Q: What does r²SCAN+D3(BJ) give for Si substituting for As (site 2 of 6) in In6GaPAs6 (Cm) (1 in 18) (remark: doubtful: it includes the strain energy of another functional's geometry)?
A: The substitution energy is 1.74 eV.

Q: What does DFT-PBEsol give for Cr1 N4 Ti4 (I4/m, no. 87)?
A: The density of states within about 0.4 eV of the Fermi level is 0.399 states/eV per atom, the spin polarisation near the Fermi level is -8.48 % and the largest spin moment on one atom is 0.401 μB.

Task: estimate the DFT-PBEsol result for C15 Hf2 Nb16 (P1, no. 1) (distant dopant pair).
Answer: density of states within about 0.4 eV of the Fermi level 0.306 states/eV per atom

Q: What does DFT-r2SCAN give for iridium at the germanium position (Ir_Ge) (site 1 of 2) in germanium disulfide (Fdd2, no. 43) (8.33% Ir-doped)?
A: The net spin moment of the cell is 1 μB and the largest spin moment on one atom is 0.388 μB.

Q: What does DFT (LDA) give for calcium molybdate (P2/c, no. 13)?
A: The calculated band gap is 2.75 eV.
Measurements on CaMoO4 (tetragonal scheelite, I41/a) find a band gap of 3.79 eV (powder, UV-vis diffuse reflectance).

Q: What does OFR2 give for a neutral Ag vacancy in YAgS2 (Pnma) (32-atom cell, from the pure elements) (remark: doubtful: it includes the strain energy of another functional's geometry)?
A: The defect formation energy is 1.12 eV.

Task: estimate the DFT (LDA) result for 1T-vanadium diselenide.
Answer: density of states within about 0.4 eV of the Fermi level 0.737 states/eV per atom, spin polarisation near the Fermi level 11.56 % and largest spin moment on one atom 0.562 μB

Q: What does r²SCAN+D3(BJ) give for Bi3SeS3 (P21/m)?
A: The density of states within about 0.4 eV of the Fermi level is 0.257 states/eV per atom.

Task: estimate the DFT-PBEsol result for Ag1 Au2 Ca4 Pd1 (R3̄m, no. 166).
Answer: lowest optical phonon at the zone centre (negative if imaginary) 43.07 cm⁻¹

Task: estimate the DFT-HSE06 result for the (11-20) surface of Ca2LaZn2Ga2 (R-3m) (8.8 Å film).
Answer: density of states within about 0.2 eV of the Fermi level 0.440 states/eV per atom

Q: What does DFT-PBEsol give for gallium at the platinum position (Ga_Pt) in Cu3 Pt1 (P6₃/mmc, no. 194) (25% Ga-doped)?
A: The density of states within about 0.4 eV of the Fermi level is 0.358 states/eV per atom.

Q: What does rVV10 give for the Pt1 Te5 (100) surface (P2/m, no. 10) (15.3 Å slab)?
A: The work function is 4.92 eV.

Q: What does r²SCAN+D3(BJ)-ATM give for tin monoxide (P2₁2₁2₁, no. 19)?
A: The energy of formation is -1.32 eV/atom.
Experiment gives SnO (P4/nmm) a formation enthalpy of -280.7 kJ/mol, or -1.455 eV/atom (298 K).

Task: estimate the r²SCAN+SOC result for MgRhSb (F-43m) (remark: doubtful: it includes the strain energy of another functional's geometry).
Answer: energy of formation -0.57 eV/atom

Task: estimate the DFT-r2SCAN result for As4 Ga1 In5 N2 (Cm, no. 8).
Answer: volume 22.8 Å³/atom

Q: What does DFT-PBEsol give for scandium at the rhodium position (Sc_Rh) in Pd1 Rh1 Se3 (R3̄, no. 148) (sublattice concentration 1/6)?
A: The substitution energy is -2.26 eV.

Task: estimate the PBEsol+DMFT result for Ag3 Ni5 (Fmmm, no. 69).
Answer: largest lasting moment of a d shell in the paramagnet 0.426 μB, largest instantaneous moment of a d shell 1.020 μB and mass enhancement of the quasiparticles 2.861

Q: What does PET-OMat-S (machine-learned potential) give for a neutral palladium monovacancy (V_Pd) (site 2 of 5) in Mg1 Mn1 Pd14 (P4/mmm, no. 123) (relative to the pure elements, supercell of 32 atoms)?
A: The defect formation energy is 0.95 eV.

Q: What does DFT-PBEsol give for Cd2ZnTe3 (C2)?
A: The hole mass (harmonic mean over directions) is 0.158 m_e, the shear modulus (Hill average) is 16.75 GPa, the Young's modulus (Hill average) is 44.59 GPa, the Poisson's ratio (Hill average) is 0.331 and the longitudinal speed of sound in a polycrystal is 3.373 km/s.

Task: estimate the MACE-MPA-0 (machine-learned potential) result for Co1 Ta1 Ti2 (P4/mmm, no. 123).
Answer: volume 15.3 Å³/atom

Q: What does N12 give for germanium at the copper position (Ge_Cu) in Cu2 La2 O5 (Pbam, no. 55) (sublattice concentration 1/8)?
A: The density of states within about 0.4 eV of the Fermi level is 0.194 states/eV per atom.

Task: estimate the PET-OMat-S (machine-learned potential) result for Na substituting for Ga (site 1 of 3) in Ga7Te10 (R32) (1 in 14).
Answer: substitution energy 0.16 eV

Q: What does DFT (LDA) give for the Ba1 Ga1 Li1 P2 (100) surface (C2/m, no. 12) (10.8 Å slab) (remark: doubtful: it includes the strain energy of another functional's geometry)?
A: The surface energy is 0.98 J/m2.

Task: estimate the PET-MAD-S 1.6 (machine-learned potential) result for Sr3Pd2As3 (Cmcm).
Answer: lowest optical phonon at the zone centre (negative if imaginary) 41.41 cm⁻¹

Q: What does rVV10 give for a neutral tellurium monovacancy (V_Te) (3-fold site) in As2 Te1 (P3̄m1, no. 164) (63-atom cell, Te-rich growth conditions) (remark: doubtful)?
A: The defect formation energy is 1.44 eV.

Task: estimate the DFT-PBEsol result for Ba1 La2 O6 Sr3 (C2, no. 5).
Answer: energy of formation -2.82 eV/atom

Task: estimate the DFT-HSE06 result for the In2 S1 Se1 (100) surface (Pmn2₁, no. 31) (10.1 Å slab).
Answer: calculated smallest direct gap 1.959 eV

Q: What does DFT-PBEsol give for selenium at the bismuth position (Se_Bi) (site 2 of 2) in barium bismuthate (P1̄, no. 2) (sublattice concentration 1/6) (remark: doubtful: the cells may differ in a second way, such as a distortion that only some of them made, so their differences needn't come from the stated change)?
A: The mean distance from the doped site to its 6 nearest neighbours is 1.883 Å.

Task: estimate the PET-OMat-S (machine-learned potential) result for Co1 Ga2 (Cmcm, no. 63).
Answer: energy of formation -0.22 eV/atom

Q: What does DFT-HSE06 give for AlInGe2O7 (Imma)?
A: The density is 6.152 g/cm³, the mean distance to the nearest neighbour is 1.900 Å, the lattice constant a is 6.650 Å, the lattice constant b is 6.754 Å, the lattice constant c is 9.592 Å and the mean distance from In to its 2 nearest neighbours is 2.215 Å.

Task: estimate the DFT-PBEsol result for antimony at the iridium position (Sb_Ir) in calcium iridate (P6₃22, no. 182) (sublattice concentration 1/6).
Answer: substitution energy -1.66 eV

Q: What does DFT-PBEsol give for Ag1 As3 Si1 Sn1 (P1, no. 1)?
A: The volume is 24.5 Å³/atom.